Computed values

At the PBE+U level, Bi3VNbO9 (P21) shows a magnetic moment per atom of 0.07 Bohr magnetons per atom.

According to r2SCAN, CsCl-type FeRh (-1.5% biaxial strain parallel to (001)) has a magnetic moment per atom of 2.19 Bohr magnetons per atom. Measurements on unstrained FeRh (CsCl-type, Pm-3m) find a saturation moment per atom of 1.85 μB (polycrystal, 52.0 at.% Rh; high-temperature ferromagnetic phase, extrapolated to 0 K, magnetization).

According to rVV10, Pb2CoZnO4 (P4/mmm) has a magnetic moment per atom of 0.26 Bohr magnetons per atom.

According to r²SCAN0, NiPS3 (C2/m) (+1.5% equibiaxial strain in (001), other strain components zero) has a magnetic moment per atom of 0.00 Bohr magnetons per atom.

At the PBE level, CaTiCo10 (P6/mmm) (-4.5% biaxial strain in the (0001) plane, other dimensions held) (remark: doubtful) shows a magnetic moment per atom of 1.08 Bohr magnetons per atom.

At the r²SCAN+rVV10 level, La2FeAlO6 (R-3) (+1.5% biaxial strain parallel to (0001)) (remark: not the ground state) shows a magnetic moment per atom of 0.50 Bohr magnetons per atom.

At the PW91 level, Cu2Co3Ni3 (P-4m2) shows a magnetic moment per atom of 0.82 Bohr magnetons per atom.

At the PBE level, CoAgCu (P3m1) shows a magnetic moment per atom of 0.00 Bohr magnetons per atom.

At the r2SCAN level, ScMn6Sn6 (P6/mmm) shows a magnetic moment per atom of 1.32 Bohr magnetons per atom.

At the optB88-vdW level, Ni (Fm-3m) (FM) shows a magnetic moment per atom of 0.61 Bohr magnetons per atom. In experiments on Ni (Fm-3m), the saturation moment per atom is 0.6 μB (bulk value).

At the WC level, CrFeB2 (Pmc21) shows a magnetic moment per atom of 0.46 Bohr magnetons per atom.

At the PBE level, ZrMnAuIn (P4mm) (+3% equibiaxial strain in (110), other strain components zero) shows a magnetic moment per atom of 0.77 Bohr magnetons per atom.

According to r²SCAN+rVV10, Cu3Au-type MnPt3 has a magnetic moment per atom of 1.15 Bohr magnetons per atom. Measurements on it find a saturation moment per atom of 1.03 μB (Cu3Au type, 77 K).

At the r2SCAN level, FePd2PtNi4 (P4mm) (on the lattice of FeCo2PtNi4) shows a magnetic moment per atom of 0.86 Bohr magnetons per atom.

According to PBEsol, FeCo3 (Cmmm) (+2.4% equibiaxial strain in (001), other strain components zero) has a magnetic moment per atom of 1.89 Bohr magnetons per atom.

At the PBE level, CrTiNbN3 (P3m1) (-3% equibiaxial strain in (0001), other strain components zero) (remark: doubtful) shows a magnetic moment per atom of 0.36 Bohr magnetons per atom.

At the PBE+U level, ilmenite NiTiO3 (R-3) (uniaxial [1-100] strain of -2.4%) shows a magnetic moment per atom of 0.40 Bohr magnetons per atom. Experimentally, unstrained NiTiO3 (R-3) has a saturation moment per atom of 0.446 μB (in a saturating field, 1.5 K, pulsed-field magnetisation).

According to revPBE, CdMn2O4 (Fddd) has a magnetic moment per atom of 0.00 Bohr magnetons per atom.

According to PBEsol, BaCrO2 (P4/mmm) has a magnetic moment per atom of 0.00 Bohr magnetons per atom.

According to PBE, TaVO4 (P-421m) (constrained to the TaNbO4 lattice) has a magnetic moment per atom of 0.33 Bohr magnetons per atom.

According to PBE, EuAl2Si2 (P-3m1) has a magnetic moment per atom of 1.37 Bohr magnetons per atom. Experiment gives EuAl2Si2 (P-3m1) a saturation moment per atom of 1.4 μB (single crystal, in a saturating field, 2 K, SQUID magnetisation).

At the LDA level, Fe2CoNi (P4/mmm) shows a magnetic moment per atom of 1.90 Bohr magnetons per atom.

According to LDA, AgFeO2 (Cmcm) has a magnetic moment per atom of 0.00 Bohr magnetons per atom.

At the r2SCAN level, Cs2LiFe3F12 (C2/m) shows a magnetic moment per atom of 0.28 Bohr magnetons per atom.